Calculated properties

Calculations on LiAgGa2Te4 (space group I-4, tetragonal) with DD-RSH-CAM with spin-orbit coupling yield a computed excess of the least direct gap over the band gap by DD-RSH-CAM of 0.00 eV. Calculations on Ba2W2N5 (110) (space group C2/m, monoclinic) with r2SCAN yield a surface energy of 0.8 J/m². With r2SCAN+rVV10, we obtain for TaBSe (space group R-3m, rhombohedral) a bulk modulus of 79 GPa. With r2SCAN, we obtain for cubic silver metaniobate an electronic permittivity by r2SCAN of 6.75. With r2SCAN, we obtain for Fe3GaN (space group R-3m) a density of 7.49 g/cm³, an energy above competing phases of 175 meV/atom, a cohesive energy of 4.41 eV/atom and a states at Fermi level of 0.19 per eV per atom. Calculations on Cu3AsS4 (space group Pmn21) with r2SCAN+rVV10 yield a density of 4.58 g/cm³, an energy above competing phases of 25 meV/atom and a cohesive energy of 3.75 eV/atom. In the lab, Cu3AsS4 (Pmn21) shows a density of 4.5 g/cm³ (enargite). Calculations on the (110) surface of Hg2CdSe2S (space group Cmc21) with r2SCAN+rVV10 yield a surface energy of 0.3 J/m². With r2SCAN, we obtain for BeB2C2 (space group Pmmn, orthorhombic) a lattice thermal conductivity in its best direction at 300 K by the Boltzmann equation in r2SCAN of 164.20 W/(m K). With G₀W₀@r2SCAN, we obtain for Hf4In5Al (space group P4/m, tetragonal) a lifetime of electrons at 2 eV by G0W0 of 8.0 fs, an inelastic mean free path of electrons at 2 eV by G0W0 of 2.9 nm, an inelastic mean free path of electrons at 5 eV by G0W0 of 0.7 nm, a lifetime of holes at 2 eV by G0W0 of 6.3 fs and an inelastic mean free path of holes at 2 eV by G0W0 of 2.6 nm. Calculations on CuS2Br6 (space group P-1, triclinic) with rev-vdW-DF2 yield a net moment of 0.0 μB per atom. With r2SCAN+rVV10, we obtain for KCdAs (space group P4/nmm, tetragonal) a volume of 27 Å³ per atom. Calculations on Ca3Ga2N4 (space group C2/c) with an optimally tuned hybrid with spin-orbit coupling yield a computed band gap of 3.3 eV. With HSE06, we obtain for behierite (tantalum orthoborate) a net moment of 0.0 μB per atom. Calculations on GdCo3Ga2 (space group P6/mmm, hexagonal) with r2SCAN+DMFT at 600 K with a fixed double counting yield a resistivity's change with a tenth of the assumed scattering rate of 64 %. With a thermal average over PBEsol's bands (fitted to HSE06's), we obtain for MgBeSi2P4 (space group I-4, tetragonal) an electrons' conductivity mass of 0.38 mₑ. With r2SCAN, we obtain for HfTiB4 (space group P6/mmm, hexagonal) a volume of 9 Å³ per atom. With HSE06, we obtain for Er2InH2 (space group I4/mmm, tetragonal) a density of 8.95 g/cm³ and an energy above competing phases of -41 meV/atom. With r2SCAN, we obtain for ε-Au3In a volume of 18 Å³ per atom. Experimentally, Au3In (Pmmn) has a volume of 17.98 Å³/atom (diffraction). Calculations on CsYHgSe3 (space group Cmcm, orthorhombic) with HSE06 yield a computed least direct gap of 2.36 eV and a computed band gap with spin-orbit coupling of 2.26 eV. Experimentally, it has a band gap of 2.54 eV (single crystal, (001) face, single-crystal optical absorption) and a band gap of 2.54 eV (orthorhombic, single crystal, (001) face, measured on (001) crystal face). Calculations on K5Sb2P2 (space group C2/m, monoclinic) with r2SCAN yield a volume of 35 Å³ per atom. With AMSET (on r2SCAN's bands), we obtain for cubic aluminum trifluoride a mobility of electrons in the photodiode of 51.7 cm²/(V s) and a mobility of holes in the photodiode of 5.1 cm²/(V s). With r2SCAN+U, we obtain for HfV2O6 (space group C2/m, monoclinic) a bulk modulus of 77 GPa. Calculations on V6RhCu (201) (space group Pm-3, cubic) with r2SCAN yield a work function of 4.3 eV. Calculations on LaYO2(O2) (space group Cm, monoclinic) with HSE06 yield a lattice thermal conductivity in its best direction at 300 K by the Boltzmann equation in HSE06 of 8.25 W/(m K). With r2SCAN, we obtain for AgGaGeO4 (space group R3c, rhombohedral) a static permittivity of 5. With r2SCAN+rVV10, we obtain for BiSn3Te4 (01-12) (space group R-3m, rhombohedral) a work function of 4.0 eV. Calculations on scheelite-type yttrium orthoarsenate (space group I4_1/a, tetragonal) with Boltzmann equation in r2SCAN yield a share of the lattice thermal conductivity that is tunnelling between modes at 300 K by the Boltzmann equation in r2SCAN of 2.48 %, a ratio of the best direction's lattice thermal conductivity to the worst's at 300 K by the Boltzmann equation in r2SCAN of 1.47, a lattice thermal conductivity in r2SCAN at 300 K in the worst direction of 8.85 W/(m K), a mean width of the phonons, as a share of their frequency, at 300 K by the Boltzmann equation in r2SCAN of 1.07 % and a mean lattice thermal conductivity at 300 K by the Boltzmann equation in r2SCAN of 11.60 W/(m K). Calculations on BiCuO2 (space group P2_1/m, monoclinic) with HSE06 with spin-orbit coupling yield a spin splitting at the conduction edge in HSE06 of 0.000 meV, a band gap with spin-orbit coupling in HSE06 of 1.72 eV, a spin splitting at the valence edge in HSE06 of 0.000 meV, a linear coefficient of the valence edge's spin splitting in HSE06 of 0.00 eV Å, a linear coefficient of the conduction edge's spin splitting in HSE06 of 0.00 eV Å and an excess of the least direct gap over the band gap with spin-orbit coupling in HSE06 of 0.35 eV. Calculations on Zn2TeS (space group Cm) with r2SCAN yield an energy of formation of -0.7 eV per atom. With HSE06 with spin-orbit coupling where it matters, averaged at 300 K, over all directions, we obtain for Ga2SnTe (space group I-42d, tetragonal) a mean hole mass in HSE06 of 0.35 mₑ. Calculations on Hf2TiN (space group Immm) with the Boltzmann equation for a metal (on r2SCAN's electron-phonon coupling, with PBEsol's spin-orbit correction) yield a mean free path of electrons at 300 K of 6.2 nm, a phonon-limited resistivity at 300 K of 29.11 μΩ cm, a resistivity at 300 K of a square wire 8 nm wide in r2SCAN, with any correction for spin-orbit coupling of 25.0 μΩ cm, a Drude lifetime of the electrons at 300 K in r2SCAN, with any correction for spin-orbit coupling of 12.9 fs, a ratio of the highest to the lowest resistivity by direction in r2SCAN, with any correction for spin-orbit coupling of 2.65 and a phonon-limited resistivity at 300 K along the best direction in r2SCAN, with any correction for spin-orbit coupling of 17.56 μΩ cm. With r2SCAN, we obtain for the (111) surface of AgCr2Te4 (space group Fd-3m) a surface energy of 0.6 J/m².